First-principles data

Crystal  Symmetry  System  Theory  Remark  Result  experimental value
ScIn₂AlO₆  R3  +1% axial strain in the [0001] direction  MACE-MPA-0 (machine-learned potential)  -  energy relative to the unstrained cell 0.708 meV/atom; uniaxial stress, positive in tension 1.968 GPa  -
CrTaS₄  P6̄m2  under an applied pressure of 0.5 GPa  SCAN  -  density of states within about 0.2 eV of the Fermi level 0.397 states/eV per atom  -
ordered Sc₀.₇₅Al₀.₂₅N  Pmmm  -  PET-OMat-S (machine-learned potential)  -  bulk modulus 205 GPa  -
15R-ZnS  R3m  -1% biaxial strain in the (0001) plane  LDA  -  hole mass (harmonic mean over directions) 0.372 m_e  unstrained ZnS (phase not stated): hole mass = 0.59 m_e
hexagonal titanium diboride  -  under an applied pressure of 16 GPa  GGA-PBE  -  density of states within about 0.2 eV of the Fermi level 0.123 states/eV per atom  -
Sr₂HfPbO₆  P4/mmm  -  MACE-MPA-0 (machine-learned potential)  -  lowest optical phonon at the zone centre (negative if imaginary) -171.0 cm⁻¹  -
Y3TaO7  Cmme  -  r²SCAN  doubtful: it includes the strain energy of another functional's geometry  energy relative to the C2221 structure 273.6 meV/atom  -
ZnMn₂Te₄  Fd3̄m  -  LDA  -  net magnetic moment 1.08 μB/atom  -
WSSe  Pm  -  r2SCAN+D3(BJ)-ATM  -  lowest optical phonon at the zone centre (negative if imaginary) 21.43 cm⁻¹; mean electronic relative permittivity 11.13; long-wavelength refractive index (mean over directions) 3.336  -
R-niobium pentoxide  C2/m  -  PET-OMat-S (machine-learned potential)  -  volume 14.7 Å³/atom  volume = 14.64 Å³/atom (diffraction)
VSn₂Se₆  P3̄m1  -  LDA  doubtful: it includes the strain energy of another functional's geometry  formation energy -0.41 eV/atom  -
PbTiO3  Pm-3m  on the lattice of PbSnO3  GW (G₀W₀@LDA)  -  computed band gap 2.63 eV  -